DFT results

HfFe8Mn7La8Ca8O48 (space group P1) / r2SCAN+U / bulk modulus B0 183 GPa
AlZnAsSe (space group R3m) / r2SCAN / bulk modulus B0 70 GPa
InSe (space group P-3m1) / r2SCAN+rVV10 / bulk modulus B0 28 GPa; vs expt.: InSe (3-layer polytype, R3m): bulk modulus = 24 GPa (single crystal, single-crystal X-ray diffraction under pressure)
Hf6RuMo11O48 (space group Cm) / r2SCAN+rVV10 / bulk modulus B0 36 GPa
CuPd2Mg (space group I4/mmm) / r2SCAN / bulk modulus B0 136 GPa
MnGe2Se4 (space group Cm) / r2SCAN+rVV10 / bulk modulus B0 36 GPa
FeMnSi (space group Pnma) / r2SCAN / bulk modulus B0 169 GPa
HgBeSe2 (space group P-4m2) / r2SCAN+rVV10 / bulk modulus B0 65 GPa
Cu3RbS2 (space group P-3m1) / r2SCAN+rVV10 / bulk modulus B0 22 GPa
Cu2SrO4 (space group I41/a) / r2SCAN / bulk modulus B0 123 GPa
Mn2As3O6Cl (space group P2/c) / r2SCAN+U+rVV10 / bulk modulus B0 31 GPa
Ge2Te2S (space group Fdd2) / r2SCAN+rVV10 / bulk modulus B0 14 GPa
BiAlInAs (space group I212121) / r2SCAN / bulk modulus B0 50 GPa
orthorhombic PdSe2 / r2SCAN+rVV10 / bulk modulus B0 45 GPa
InNi2Ce2 (space group P4/mbm) / r2SCAN / bulk modulus B0 90 GPa
Fe5Ge (space group P-3m1) / r2SCAN / bulk modulus B0 165 GPa
TaFeSi (space group Pnma) / LDA / bulk modulus B0 264 GPa
GaNi4Fe3 (space group I4/mmm) / r2SCAN / bulk modulus B0 187 GPa
Nb3Se4 (space group P63/m) / r2SCAN+rVV10 / bulk modulus B0 82 GPa
LiGe2P3 (space group Cmc21) / r2SCAN / bulk modulus B0 58 GPa
Ga6Fe6Hf (space group Immm) / r2SCAN / bulk modulus B0 137 GPa
SnNi2Dy6 (space group Immm) / r2SCAN+rVV10 / bulk modulus B0 63 GPa
WLi4O5 (space group I4) / r2SCAN / bulk modulus B0 77 GPa
AgGe3S8F48 (space group C2/m) / r2SCAN+rVV10 / bulk modulus B0 18 GPa